Simulation summary

At the LDA level, TaW2ReSe8 (P-6m2) (remark: doubtful: it includes the strain energy of another functional's geometry) shows an enthalpy of formation of -0.53 eV/atom. At the LDA level, Ge2SSe (P21/m) shows an orientationally averaged effective hole mass (harmonic average) of 0.413 m0. According to PBEsol, Mn$_{2}$PtPd$_{2}$Ni$_{3}$ (Pmm2) has an average DOS within approximately ±0.2 eV of the Fermi level of 0.973 states/eV per atom, a spin polarisation near the Fermi level of 5.62 % and a largest local spin magnetic moment μ$_{spin}$ of 3.546 μ_B. According to HSE06, C (Fd-3m) has a computed smallest direct gap of 7.031 eV. In experiments on C (Fd-3m), the smallest direct gap is 7.02 eV (diamond, single crystal, 295 K, reflectance). According to RPBE, Mg$_{5}$CdO$_{6}$ (P2/m) (on the lattice of Mg5ZnO6) has an orientationally averaged effective hole mass (harmonic average) of 1.157 m0. At the PBEsol level, MgTaReZn (F-43m) shows an average DOS within approximately ±0.2 eV of the Fermi level of 0.491 states/eV per atom and an average v$_{F}$ of 5.595 10⁵ m/s. At the vdW-DF-cx level, TaHfSi$_{2}$ (P2$_{1}$/m) shows an average DOS within approximately ±0.2 eV of the Fermi level of 0.408 states/eV per atom. At the GFN1-xTB (tight binding) level, Ge$_{3}$C (P3m1) shows a bulk modulus B of 95 GPa. At the BLYP level, CsSi (I4$_{1}$/acd) shows a computed E$_{gap}$ of 1.15 eV. According to r²SCAN+rVV10, wurtzite InP has a computed E$_{gap}$ of 1.13 eV. In the lab, InP (P63mc) shows a band gap of 1.42 eV (nanostructure, 300 K, photoluminescence). According to PBEsol, Ga3Al2AsSb4 (Cm) (-1% biaxial strain in the (001) plane) has an atomic volume of 27.3 Å³/atom. According to MACE-MPA-0 (machine-learned potential), BaPbZr$_{2}$O$_{6}$ (P4/mmm) has a VRH shear modulus G of 76.91 GPa, a Hill-averaged Young's modulus of 198.2 GPa, an elastic constant C$_{11}$ of 288.7 GPa, an elastic constant C$_{12}$ of 94.44 GPa, an elastic constant C$_{13}$ of 88.30 GPa and an elastic constant C$_{33}$ of 285.9 GPa. According to revTPSS, Co$_{2}$Pt$_{3}$Si$_{10}$ (I4/mmm) (remark: doubtful: it includes the strain energy of another functional's geometry) has an enthalpy of formation of -0.49 eV/atom. According to B3LYP, TiSiO$_{4}$ (Cmmm) (+3% biaxial strain in the (001) plane) has a computed E$_{gap}$ of 3.00 eV. At the LDA level, ReSeTe (P-6m2) shows a magnetic moment of 0.00 Bohr magnetons per atom. At the PBEsol level, HfSnSi2O8 (I-4m2) shows a cell parameter a of 6.541 Å, a c-axis lattice parameter of 6.014 Å, a ρ of 6.213 g cm⁻³, a nearest-neighbor distance averaged over all atoms of 1.713 Å, a smallest first-neighbour distance of hafnium of 2.092 Å and a largest Hf–ligand distance in the first coordination shell of 2.243 Å. At the optB86b-vdW level, Sc$_{2}$AlN$_{3}$ (P-3m1) (remark: without LO-TO splitting) shows a top zone-centre optical mode of 698 1/cm. According to PBEsol+D3(BJ), NaCl-type NaBr has an atomic volume of 24.6 Å³/atom. As measured, it has a volume of 26.65 Å³/atom (305 K, diffraction). At the optB86b-vdW level, Sr3SnTi2O9 (P-3m1) (remark: doubtful: it includes the strain energy of another functional's geometry) shows an enthalpy of formation of -3.09 eV/atom. According to r2SCAN, MoRu$_{9}$ (P-6m2) has an average DOS within approximately ±0.2 eV of the Fermi level of 0.823 states/eV per atom. According to r2SCAN, antiperovskite Co$_{3}$SnC (-2.4% biaxial strain in the (001) plane) has a magnetic moment of 0.56 Bohr magnetons per atom. According to RPBE, TaNbC$_{2}$ (P-6m2) has an average DOS within approximately ±0.2 eV of the Fermi level of 0.398 states/eV per atom and an average v$_{F}$ of 4.364 10⁵ m/s. According to r²SCAN+D4, Zn$_{5}$Se$_{3}$Te$_{2}$ (Imm2) (+1% uniaxial strain along [001]) has a computed smallest direct gap of 1.305 eV. At the PBEsol level, Nb$_{2}$O$_{5}$ (Pmmn) (-3% biaxial strain in the (010) plane) shows an atomic volume of 13.4 Å³/atom. Experiment gives unstrained Nb2O5 (C2/c) a volume of 11.91 Å³/atom (diffraction). According to BLYP, NiAuSn$_{2}$ (P-3m1) has an average DOS within approximately ±0.2 eV of the Fermi level of 0.545 states/eV per atom and an average v$_{F}$ of 6.499 10⁵ m/s. According to LDA, Ti$_{2}$WSi$_{2}$Ge$_{4}$ (C2) (+1.6% uniaxial strain along [010]) has an average DOS within approximately ±0.2 eV of the Fermi level of 0.313 states/eV per atom. At the PBE level, 2H-YCuO$_{2}$ (at 3 GPa) shows a computed E$_{gap}$ of 2.73 eV. Experiment gives YCuO2 (phase not stated) at ambient pressure an optical gap of 3.5 eV. According to LDA, Pb$_{2}$Ni$_{2}$Te$_{5}$ (P-3m1) has an average DOS within approximately ±0.2 eV of the Fermi level of 0.603 states/eV per atom. According to PBEsol, HfCoIr2Si4 (Pm) has an average DOS within approximately ±0.2 eV of the Fermi level of 0.366 states/eV per atom. At the PBE+D3(BJ) level, InGaS$_{2}$ (P6$_{3}$mc) shows an atomic volume of 23.8 Å³/atom. According to r2SCAN, Mg2Zn3O5 (Imm2) (+1% biaxial strain in the (001) plane) (remark: doubtful) has an orientationally averaged effective hole mass (harmonic average) of 1.322 m0. At the WC level, WSi$_{2}$ (P6/mmm) shows a computed E$_{gap}$ of 0.00 eV. Experimentally, WSi2 (hexagonal, P6222) has a band gap of 0.4 eV (film, resistivity vs temperature).